r²SCAN+rVV10 gives TiSi3C4 in No. 160 (remark: doubtful: it includes the strain energy of another functional's geometry) an enthalpy of formation of -0.3 eV per atom. DFT (PBEsol) predicts that ordered CoGe0.5Si0.5 in No. 31 (remark: doubtful) has a DOS near E_F (about ±0.2 eV) of 0.580 states/eV per atom. DFT (PBEsol) gives ordered Hf0.75Ti0.25O2 in No. 121 a static dielectric constant ε_0 of 48. LAK gives Ta5NbN6 in No. 174 a DOS near E_F (about ±0.4 eV) of 0.087 states/eV per atom. r²SCAN+rVV10 predicts that Cu4Ag2GaSn in No. 38 (+2% (010) biaxial strain) has a calculated band gap of 0.0 eV. DFT-LDA predicts that MnNiB2P2 in No. 6 (+2.4% (010) biaxial strain) has a DOS near E_F (about ±0.2 eV) of 0.602 states/eV per atom, a spin polarisation of the electronic states near the Fermi level of -3.27 % and a maximum local spin moment of 1.195 μ_B. DFT (PBE) gives TaCo in P-6m2 a DOS near E_F (about ±0.2 eV) of 1.301 states/eV per atom, an avg. Fermi velocity v_F of 2.815 10⁵ m/s, a spin polarisation of the electronic states near the Fermi level of -21.88 % and a maximum local spin moment of 0.806 μ_B. WC gives CaBe2Ge2-type LaNi2As2 a DOS near E_F (about ±0.2 eV) of 0.438 states/eV per atom. DFT (r2SCAN) predicts that Ta6CN2 in No. 12 (-1.2% (001) biaxial strain) has an a of 11.02 angstrom, a cell length b of 3.063 angstrom, a lattice parameter c of 7.342 angstrom, a ρ of 15.51 g/cc, a mean nearest-neighbour distance of 2.172 angstrom and a shortest Ta nearest-neighbour distance of 2.171 angstrom. HSE06@PBE gives rubidium tellurite (Rb2TeO3) in No. 12 (biaxially strained by +2% in the (010) plane, cell otherwise fixed) a calculated band gap of 4.9 eV. DFT (PBE) predicts that ordered Mg0.5Zn0.5O in No. 156 (P3m1 ordering, 38% unlike pairs) (remark: doubtful: it includes the strain energy of another functional's geometry) has an energy relative to the P3m1 ordering with 25% unlike pairs of -2.576 meV atom⁻¹. DFT (PBE) gives NaAgTe in No. 129 a m_e* of 0.08 mₑ. hybrid DFT (HSE06) predicts that wurtzite magnesium oxide in No. 186 has a calculated minimum direct band gap of 4.997 eV. Experimentally, MgO (rock salt, Fm-3m) has a band gap of 7.83 eV. DFT (PBE) gives Sr2TiPbO6 in No. 123 (remark: doubtful: it includes the strain energy of another functional's geometry) an enthalpy of formation of -2.3 eV per atom. HSE06@PBE predicts that CdZn3SO3 in Pm (-0.75% biaxial strain in the (001) plane) has a calculated minimum direct band gap of 1.455 eV. vdW-DF-cx predicts that rock-salt zirconium nitride in No. 225 has a bulk modulus B of 272 GPa. Experimentally, it has a bulk modulus of 248 GPa.